- orthorhombic lithium gallium selenide, (100) slab: r²SCAN specific surface energy 0.44 J/m^2
- copper diselenide (CuSe2) (space group #1): HSE06 calculated min. direct gap 0.68 eV, calculated SOC-corrected band gap 0.50 eV [experiment: CuSe2 (Pa-3): band gap 0 eV (a metal, no gap)]